Computed values

At the r2SCAN level, WNi3 (Pm-3n, #223) shows an atomic volume of 11.8 A^3/atom. At the SCAN+rVV10 level, LuAl (Pm-3m, #221) (+1.6% uniaxial deformation along [001]) shows an atomic volume of 20.7 A^3/atom. According to HSE06, PtCu2Al2 (Cm, #8) has an atomic volume of 13.5 A^3/atom. At the PET-OMat-S (machine-learned potential) level, Sr2Ir3Rh (R-3m, #166) shows an atomic volume of 19.4 A^3/atom. According to SevenNet-0 (machine-learned potential), Al7N4Sb3 (R3m) has an atomic volume of 16.8 A^3/atom. At the r2SCAN level, Cs2S (Fm-3m, #225) shows an atomic volume of 45.4 A^3/atom. In experiments on Cs2S (Pnma), the volume is 39.93 Å³/atom (diffraction). At the vdW-DF3-opt1 level, Ba2Sr4Se3Te3 (C2/m, #12) shows an atomic volume of 34.9 A^3/atom. At the r2SCAN level, ZrSiC2 (P3m1, #156) (at 10 gigapascals) shows an atomic volume of 12.7 A^3/atom. According to PET-MAD-S 1.6 (machine-learned potential), ordered Ag2ZnIn0.5Ga0.5 (Cmmm, #65) (+1.5% uniaxial deformation along [001]) has an atomic volume of 17.1 A^3/atom. According to PET-OMat-S+D3(BJ) (machine-learned potential), BeInAlTeSe3 (P1, #1) has an atomic volume of 25.2 A^3/atom. According to rVV10, ZrIr2SSe5 (Cm) has an atomic volume of 22.1 A^3/atom. At the r2SCAN level, Sr2OIBr (Ima2, #46) ((100) biaxial strain, ε = +1.5%) shows an atomic volume of 30.9 A^3/atom. At the rVV10 level, Sn2TiSe4Te2 (C2/m, #12) (at 6 gigapascals) shows an atomic volume of 24.8 A^3/atom. According to BEEF-vdW, monoclinic Ag2CO3 has an atomic volume of 14.1 A^3/atom. As measured, it has a volume of 12.57 Å³/atom (diffraction). According to mBEEF, ordered Ge0.5Si0.5HfSb (P-4m2, #115) has an atomic volume of 19.6 A^3/atom. According to PET-OMAD-S (machine-learned potential), fcc V has an atomic volume of 13.4 A^3/atom. When V (Im-3m) is measured, the volume is 13.82 Å³/atom (diffraction).